First-principles data

Crystal & Space group & System & Functional & Calculated E$_{gap}$ [eV] & expt. \\
\hline
monoclinic Al1 Ga2 Sb3 & Pm & uniaxial [001] strain of -1% & HSE06@PBE & 0.9 & - \\
MgZnO2 & P3m1 & - & GGA-PBEsol & 1.7 & Mg0.5Zn0.5O (alloy): band gap = 4.5 eV (film) \\
tetragonal Al2 Rh1 Ru3 Ti2 & P4/mmm & (001) plane strained biaxially by +2%, remaining dimensions unchanged & r²SCAN & 0.0 & - \\
cubic Cu1 Ni2 O4 & Fd$\bar{3}$m & - & LDA & 0.0 & - \\
trigonal Ag2 In1 O4 Sc1 & P$\bar{3}$m1 & ε$_{biax}$ = -1% in the (0001) plane & GGA-PBEsol & 0.8 & - \\
rhombohedral K2 Nb1 O6 Ta1 & R3m & ε$_{biax}$ = -1.5% in the (0001) plane & GGA-PBE & 2.0 & unstrained KTa0.5Nb0.5O3 (alloy): band gap = 3.6 eV \\
rhombohedral Ga1 In1 N2 & R$\bar{3}$m & - & GGA-PBE & 0.4 & In0.5Ga0.5N (alloy, wurtzite, P63mc): band gap = 1.75 eV (film, 295 K, optical absorption) \\
trigonal Al2 O6 Sc1 Y1 & P$\bar{3}$m1 & - & LDA & 3.7 & - \\
rock-salt PbSe & Fm-3m & started as R3m & GW (G0W0 from PBE) & 0.7 & band gap = 0.27 eV (powder, diffuse reflectance) \\
MgInAlO4 & R3m & +1.5% uniaxial strain along [0001] & GGA-PBEsol & 2.5 & - \\
PtAuAg2Zn4 & Pmmm & - & RPBE & 0.0 & - \\
hexagonal Hf2 Mo1 N4 Nb1 & P$\bar{6}$m2 & - & GGA-PBE & 0.0 & - \\
orthorhombic B2 Ga1 N3 & Imm2 & (001) plane strained biaxially by +1.6%, remaining dimensions unchanged & LDA & 3.0 & - \\
trigonal Ge1 Se1 Sn2 Te2 & P$\bar{3}$m1 & ε$_{biax}$ = -0.5% in the (10$\bar{1}$0) plane & HSE & 0.2 & - \\
orthorhombic Hf1 Nb1 O6 Sr2 & Pmmm & - & LDA & 0.0 & - \\
α-LiAlO$_2$ & R$\bar{3}$m & - & vdW-DF-C09 & 6.1 & - \\
trigonal Al1 La1 O6 Sc2 & P$\bar{3}$m1 & - & r²SCAN & 3.6 & - \\
SnGe2SiO8 & Cmm2 & - & GGA-PBE & 2.1 & - \\
Sb2 Se1 Te2 & - & two-dimensional (2D) nanosheet & HSE06@PBE & 1.1 & - \\
NaBaZrBiO6 & F-43m & +1% biaxial strain in the (001) plane & RPBE & 1.4 & - \\
rhombohedral As2 Mg1 Si1 & R$\bar{3}$m & (0001) plane strained biaxially by +3%, remaining dimensions unchanged & rSCAN & 0.0 & unstrained As2 Mg1 Si1 (I-42d): band gap = 1.83 eV \\
monoclinic C2 Si1 Ti1 & Cm & at the lattice parameters of HfSiC$_2$ & GGA-PBEsol & 0.9 & - \\
SnTiN2Cl2 & Pmm2 & - & PBE+D3(BJ) & 1.4 & - \\
rhombohedral C1 Hg1 O1 Sn1 & R3m & - & r2SCAN+D3(BJ) & 0.0 & - \\